Within r2SCAN, K2Cu(C2H3O2N3)2·4H2O in P21/c is found to have a V/N of 9.9 A^3/atom. Experiment gives it a volume of 10.15 Å³/atom (diffraction).

orthorhombic bismuth antimonate in No. 52 was studied in r²SCAN+rVV10, where its net magnetic moment μ equals 0.00 μB per atom.

hexagonal Ba₂La₃Si₇ in No. 189 was studied in r2SCAN, where its net magnetic moment μ equals 0.00 μB per atom.

Within HSEsol, In2GeTe in I-42d is found to have a theoretical E_g^dir of 0.48 eV, a bandgap calculated with spin–orbit coupling (SOC) of 0.29 eV, a density ρ of 5.64 g/cm3 and a formation energy ΔE_cp relative to the most competing phases of 15 meV/atom.

cubic Zn₃BeTe₄ in No. 215 was studied in r2SCAN, where its ΔH_f equals -0.53 eV atom⁻¹.

Within r2SCAN, monoclinic Ag₅GeO₄ in No. 14 is found to have a net magnetic moment μ of 0.00 μB per atom.

Within r2SCAN, Ba6Pt in Pnma is found to have a ΔH_f of -0.34 eV atom⁻¹.

TbCrTeO6 in P-31c was studied in r²SCAN+U, where its density ρ equals 6.48 g/cm3 and its formation energy ΔE_cp relative to the most competing phases equals -12 meV/atom.

Within r2SCAN, the (001) surface of TiNb5C4 in C2/m is found to have an E_surf of 2.76 J/m2.

ZnInAsTe in R3m was studied in r2SCAN, where its theoretical band-gap energy equals 0.60 eV.

monoclinic SrZn₁₅O₁₆ in No. 8 was studied in B3LYP, where its bandgap calculated with spin–orbit coupling (SOC) equals 2.90 eV, its density ρ equals 5.41 g/cm3 and its formation energy ΔE_cp relative to the most competing phases equals 22 meV/atom.

tetragonal Ag₃SbO₄ in No. 91 (no spin) was studied in HSE06, where its V/N equals 14.1 A^3/atom.